compound & space group & case & functional & remark & result & lab value \\
\hline
Cu₂RhSr₂ & Immm & - & DFT-r2SCAN & - & bulk modulus B0 55 GPa & - \\
InMn₂SmSi₂O₁₀ & C2 & - & DFT-HSE06 & - & formation energy per atom -2.50 eV per atom & - \\
CoAu2Te5 & P-1 & - & r2SCAN+rVV10 & - & density ρ 8.85 g/cm^3; energy above the convex hull of competing phases 48 meV atom⁻¹; cohesive energy (E_coh) 3.21 eV per atom; DOS(EF) 0.34 per eV per atom & - \\
WAlBaNaO₆ (112) surface & P4₂/mmc & - & DFT-r2SCAN & may be polar & surface energy per unit area 2.94 J/m2 & - \\
MgB₂C₃ & C2/c & - & DFT-HSE06 & - & calculated band gap 1.52 eV & - \\
Zn₃Mn₄Hf₂C₃ & Cmcm & double counting: fixed, bands: r2scan, kelvin: 600 & r2SCAN+DMFT at 600 K with a fixed double counting, paramagnetic & - & Eg (DMFT, paramagnetic) 0.0 eV; DMFT mass enhancement 1.44; Sommerfeld constant per formula unit calculated within DMFT 26.8 mJ/(mol K²); maximum single-axis long-lived local moment of the paramagnetic phase from DMFT 0.36 μ_B; maximum root-mean-square z component of the instantaneous local moment in DMFT 1.89 μ_B & - \\
KSiB3 & R-3m & - & DFT-HSE06 & - & HSE06 bulk modulus 103 GPa; HSE06 shear modulus G 89 GPa; HSE06 Young's modulus 207 GPa & - \\
NbBiO₄ & Pmmn & - & a learned potential, on a structure that the potential relaxed and DFT didn't & - & mean atomic volume of the structure optimised with a machine-learned potential and not with DFT 14.53 A^3/atom; formation energy from a machine-learning potential on its own relaxed structure without DFT relaxation -2.143 eV per atom; MLP-predicted formation energy with respect to competing phases for a structure relaxed by the MLP only, without DFT 97 meV atom⁻¹ & NbBiO4 (P-1): volume = 13.55 Å³/atom (diffraction) \\
Sr₂ZnO₆S & P2₁ & - & DFT-r2SCAN & - & formation energy per atom -2.35 eV per atom & - \\
SnGaCa₂N₃ & P1̄ & - & DFT-r2SCAN & - & formation energy per atom -0.73 eV per atom & - \\
Cr₂ScMnTe₆ & P3̄1m & - & DFT-r2SCAN & - & anisotropy field μ0H_A (self-consistent r2SCAN) -20.0 T; self-consistent r2SCAN magnetic hardness parameter 0.00; upper bound on the magnetic energy product calculated self-consistently with r²SCAN 0 kJ/m³; r2SCAN saturation magnetization μ_0M_s 0.44 T & - \\
NbV4Ga3 & Cmmm & - & DFT-r2SCAN & - & maximum local magnetic moment 1.17 μ_B; magnetization 0.00 T; Fermi-level spin polarization magnitude 0.00 %; energetic preference for ferromagnetism over the lowest-lying alternative ordering -12.1 meV per magnetic atom & - \\
Cu₂Ni₃W & Pmmn & - & DFT-r2SCAN & - & calculated band gap 0.00 eV & - \\
Co2Hf2NbN5 & P21/m & - & DFT-r2SCAN & the magnetic order is undecided & magnetic moment 0.03 μB/atom & - \\
MoFe3Al8 & P4/mmm & (110) surface & DFT-r2SCAN & - & vacuum work function 4.37 eV & - \\
Al₂MnBO₆ & Pnma & - & DFT-HSE06 & - & calculated band gap 3.27 eV & - \\
Mn₃VTiZr (112̄0) surface & P3̄m1 & - & DFT-r2SCAN & - & surface energy per unit area 2.05 J/m2 & - \\
Al₂SiO₅ (111) surface & Cmc2₁ & - & DFT-r2SCAN & may be polar & surface energy per unit area 1.66 J/m2 & - \\
WGa₃N₅ & Cmc2₁ & - & DFT-r2SCAN & - & V/N 14.2 A^3/atom & - \\
AlV₃N & Cmcm & - & DFT-r2SCAN & the magnetic order is undecided & magnetic moment 0.00 μB/atom & - \\
Hf₇CrN₄ & Pm & - & DFT-PBEsol & - & formation energy per atom -1.19 eV per atom & - \\
BPTeSe₃ & P1̄ & - & r2SCAN+rVV10 & - & formation energy per atom -0.15 eV per atom & - \\
NbLaS₄ & P2₁/c & - & r2SCAN+rVV10 & - & density ρ 4.22 g/cm^3; energy above the convex hull of competing phases 50 meV atom⁻¹; cohesive energy (E_coh) 5.54 eV per atom & - \\
Zr₂Cu₂O₅ & P1̄ & - & DFT-r2SCAN & - & density ρ 5.18 g/cm^3; energy above the convex hull of competing phases 144 meV atom⁻¹; cohesive energy (E_coh) 6.23 eV per atom & - \\